With DFT (PBEsol), we obtain for the (10-10) surface plane of Ca2MgRh3 (space group #194) (film 14.2 angstroms in thickness) an average DOS within approximately ±0.2 eV of the Fermi level of 0.950 states/eV per atom. Calculations on V_Ru^{0} (11-fold site) in P4Ru6Zr (space group #187) (33-atom host supercell, chemical potentials taken from the elemental phases) with MACE-MPA-0 (machine-learned potential) yield a formation energy E_f of 1.4 eV. With MEAM (force field), we obtain for the (0001) surface of Ir (space group P63/mmc) (11.1 Å film) a surface energy σ of 2.8 J/m². With optB88-vdW, we obtain for CuRh5Ti4 (space group #123) an average DOS within approximately ±0.4 eV of the Fermi level of 0.903 states/eV per atom. Calculations on Ca2Ga2LaZn2 (space group #166) with HSE12s yield an average DOS within approximately ±0.4 eV of the Fermi level of 0.416 states/eV per atom. With r²SCAN+SOC, we obtain for Cd_Zn in AuIrRhZn3Zr3 (space group #143) (1 in every 9 substituted) (remark: doubtful: it includes the strain energy of another functional's geometry) a substitution energy of 0.5 eV. With PBEsol+U, we obtain for Li2CuO2 (space group C2/m) a maximum atom-resolved spin moment of 0.626 μ_B. In the lab, Li2CuO2 (orthorhombic Immm) shows an ordered moment of 0.963 μB (single crystal, for Cu, 2 K, single-crystal neutron diffraction). Calculations on the (010) surface plane of Bi2NaNbO6 (space group #14) (film 9.1 angstroms in thickness) with DFT (PBEsol) yield an IP of 5.6 eV. Calculations on In_Si (site 1 of 2) in two-layer pseudowollastonite (CaO3Si) (1 in every 6 substituted) with HISS yield a theoretical maximum gap around the Fermi energy of 4.697 eV, a theoretical E_gap (HOMO-LUMO) of 0.158 eV, a cell spin magnetic moment of 1 μ_B and a maximum atom-resolved spin moment of 0.369 μ_B. Calculations on V substituting for Mn in PbMn2O6 (space group P-31m) (1 in 6) with HSE06 hybrid DFT (remark: not the ground state) yield a cell spin magnetic moment of 14.2 μ_B and a maximum atom-resolved spin moment of 2.852 μ_B. With r2SCAN meta-GGA, we obtain for Cu2HfRb2Te4 (space group #12) a length of lattice vector a of 15.70 Å, a b lattice parameter of 4.218 Å, a cell length c of 8.585 Å and a conventional-cell β of 109.1 deg. With r²SCAN+SOC, we obtain for the (110) surface of Zr4TiIn5 (space group P4/mmm) (6.5 Å film) a WF of 4.0 eV.